* Cd2SF2 (space group P-3m1): r2SCAN+rVV10 average volume per atom 15.8 Å³ per atom
* YMgAlSiO₆ (space group Ibca, No. 73): DFT-r2SCAN average volume per atom 10.5 Å³ per atom
* InGa₃S₆ (space group Pc, No. 7): r2SCAN+rVV10 average volume per atom 22.7 Å³ per atom
* Pr₂Co₂Al (space group C2/c, No. 15): DFT-r2SCAN average volume per atom 20.7 Å³ per atom [measured: volume = 20.27 Å³/atom (diffraction)]
* Al₈Si (space group I4/mmm, No. 139): DFT-r2SCAN average volume per atom 15.6 Å³ per atom
* Si2BC2P (space group Cmc21): DFT-r2SCAN average volume per atom 10.8 Å³ per atom
* Y₇Co₈O₂₄ (space group Cm, No. 8): DFT-r2SCAN average volume per atom 10.5 Å³ per atom
* Al(NH₃)PO₄ (space group P3, No. 143): r2SCAN+rVV10 average volume per atom 11.4 Å³ per atom